First-principles data

Within r2SCAN, anticotunnite Li2O (uniaxial strain ε = +1% along [010]) is found to have an ε(0) of 13.3. Experimentally, unstrained Li2O (Fm-3m) has a static permittivity of 8.8 (polycrystal, 298 K).

Within r2SCAN, the calcium lead fluoride CaPb2F6 (space group Immm, no. 71) is found to have an ε(0) of 19.0.

B2PAs (space group I-42d, no. 122) (uniaxial strain ε = -3% along [110]) was studied in r²SCAN+D3(BJ) (remark: doubtful), where its ε(0) equals 9.2.

Within PBEsol, ordered In0.2Al0.8P (space group Cm, no. 8) is found to have an ε(0) of 11.1.

SrB2PtO6 (space group R-3, no. 148) (at p = 2 GPa) was studied in PBEsol, where its ε(0) equals 8.6.

tetragonal YNbO4 (space group I41/a) was studied in r²SCAN+D3(BJ), where its ε(0) equals 19.1.

Within PBEsol, Mg2SiO4 (space group I-42d, no. 122) (at p = 1.5 GPa) is found to have an ε(0) of 9.0. When Mg2SiO4 (forsterite, Pnma) at ambient pressure is measured, the static permittivity is 6.2 (298 K).

SiO2 (space group C222_1, no. 20) was studied in r2SCAN, where its ε(0) equals 3.8. Experimentally, SiO2 (amorphous) has a static permittivity of 3.9 (298 K).

the scandium hafnium tantalum oxide ScHfTaO6 (space group P4_2nm, no. 102) was studied in r²SCAN+D3(BJ)-ATM, where its ε(0) equals 30.2.

Within PBEsol, Li2SiS3 (space group Imm2, no. 44) is found to have an ε(0) of 7.0.

SrAl2Te4 (space group I422) was studied in r²SCAN+D3(BJ), where its ε(0) equals 10.9.

Within r²SCAN+D3(BJ), the strontium zirconium palladium oxide Sr2ZrPdO6 (space group Fm-3m, no. 225) is found to have an ε(0) of 27.6.

the cesium indium tungsten oxide CsInW2O8 (space group P-3m1, no. 164) was studied in r2SCAN, where its ε(0) equals 5.6.

Rb2AcYTe3S (space group Pm, no. 6) was studied in r2SCAN, where its ε(0) equals 13.1.

Within PBEsol, baddeleyite-type HfO2 (under +2.25% shear between [001] and [010]) is found to have an ε(0) of 18.2. Experimentally, unstrained HfO2 (monoclinic, P21/c) has a static permittivity of 17.

Within r2SCAN, orthorhombic LaGaO3 (space group Pnma) is found to have an ε(0) of 27.0. Measurements on it find a static permittivity of 27 (by microwave measurement, on a polycrystal).

the lanthanum molybdenum oxide La6MoO12 (space group R-3, no. 148) (at p = 8 GPa) was studied in r2SCAN, where its ε(0) equals 22.8.

Within r²SCAN+D3(BJ), the yttrium scandium oxide Y3ScO6 (space group R-3, no. 148) is found to have an ε(0) of 12.9.

TaNO (space group C2/m) was studied in r2SCAN, where its ε(0) equals 34.4.

Ag2ScBO4 (space group I-4, no. 82) was studied in PBEsol, where its ε(0) equals 11.0.

Within PBEsol, CsKBrI (space group R3m, no. 160) is found to have an ε(0) of 5.7.

Within PBEsol, ThNF (space group R-3m, no. 166) is found to have an ε(0) of 19.0.

Within r²SCAN+D4, CaMgSi2N4 (space group I-4, no. 82) is found to have an ε(0) of 11.5.

α-TeO2 (space group P4_12_12, no. 92) was studied in PBEsol, where its ε(0) equals 26.2. Measurements on it find a static permittivity of 23.44 (paratellurite, single crystal, 300 K).

Within r2SCAN, the lanthanum lutetium oxide LaLuO3 (space group Pmn2_1, no. 31) is found to have an ε(0) of 29.0. In the lab, LaLuO3 (perovskite, Pnma) shows a static permittivity of 22 (single crystal).

the magnesium cadmium zinc selenide MgCdZnSe3 (space group P1, no. 1) was studied in PBEsol, where its ε(0) equals 9.4.

Li4CuNBrCl (space group Imm2, no. 44) (biaxially strained by -1% in the (010) plane) was studied in r2SCAN, where its ε(0) equals 9.0.

BaPbBO3Br (space group P3, no. 143) (biaxially strained by +2.4% in the (0001) plane) was studied in PBEsol, where its ε(0) equals 10.1.

Within PBEsol, the barium calcium oxide Ba2CaO3 (space group C2/c, no. 15) (under +3.6% shear between [001] and [010]) is found to have an ε(0) of 23.9.

Rb3TaTe2Po2 (space group Fmm2, no. 42) was studied in r²SCAN+D3(BJ)-ATM, where its ε(0) equals 7.8.

Within r2SCAN, the cesium actinium fluoride CsAcF4 (space group P4/mmm, no. 123) (uniaxial strain ε = +2% along [001]) is found to have an ε(0) of 7.5.

Fr2Na2TeSe (space group Imma, no. 74) was studied in r2SCAN, where its ε(0) equals 9.1.